* HfZrPtTe6 in #8: r²SCAN+rVV10 ρ 7.652 g/cc, average distance from each atom to its closest neighbor 2.759 Å, lattice constant a 15.37 Å, lattice parameter b 3.986 Å, cell length c 9.166 Å, angle between the a and c axes of the conventional cell 108.1 deg
* AgF3 in P6322: DFT-r2SCAN (remark: without LO-TO splitting) highest Γ-point phonon frequency 514 cm-1
* RbLiI2 in Cmcm: DFT-HSE06 calculated band-gap energy 4.80 eV
* stannite AZTS, -1% biaxial strain parallel to (110): DFT-PBEsol (remark: doubtful: the gap is so narrow that the bands may be crossed or inverted) calculated band-gap energy 0.11 eV
* Al3BNP3 in Cm: DFT-PBEsol volume per atom 15.5 Å³ per atom
* B20 nickel monosilicide, -1% biaxial strain parallel to (001): DFT-PBEsol (remark: without LO-TO splitting) highest Γ-point phonon frequency 390 cm-1; vs measured: NiSi (Pnma): highest zone-centre phonon 398 cm⁻¹ (film, Raman scattering at room temperature)
* HfMoInN in #164: DFT-PBEsol volume per atom 15.4 Å³ per atom
* PtTlF6 in C2/m: DFT-r2SCAN density of states within about 0.2 eV of the Fermi energy 0.235 states/eV per atom
* Sc2InAl2N5 in #160: GW (G0W0 from r²SCAN) calculated smallest valence-to-conduction band gap at the same k-point 2.931 eV
* Ti6AgAl in #187: DFT-PBEsol G_H 47.12 GPa, polycrystalline Young's modulus (Hill) 125.4 GPa, elastic stiffness constant C11 186.8 GPa, elastic stiffness constant C12 105.7 GPa, elastic stiffness constant C13 76.52 GPa, elastic stiffness constant C33 219.8 GPa
* TiRhAl4 in #65: DFT-HSE06 E_f -0.39 eV/atom
* WCoCu in #44: PET-OMat-S (machine-learned potential) (remark: without LO-TO splitting) highest Γ-point phonon frequency 258 cm-1